Computed values

1. SrTiO3 (strontium titanium trioxide) (No. 38): rigid-ion Morse (force field) (remark: doubtful) atomic volume 12.1 Å³/atom; vs experiment: SrTiO3 (Pm-3m): volume = 11.85 Å³/atom (diffraction)
2. Y3InN4 (yttrium indium nitride) (No. 221): PET-MAD-S 1.6 (machine-learned potential) arithmetic mean of the Voigt and Reuss shear moduli 114.5 GPa, VRH Young's modulus 276.8 GPa, elastic modulus C11 309.7 GPa, elastic modulus C12 82.50 GPa, elastic modulus C44 115.1 GPa
3. Y6ScGaN8 (yttrium scandium gallium nitride) (No. 12): PBEsol (remark: doubtful: the gap is so narrow that the bands may be inverted) average electron effective mass 0.19 mₑ
4. GdLuO3 (gadolinium lutetium oxide) (No. 156), keeping the GdScO3 lattice: PBEsol mean nearest-neighbor separation 2.209 Å, ⟨d⟩ from the Lu site to its 4 NNs 2.127 Å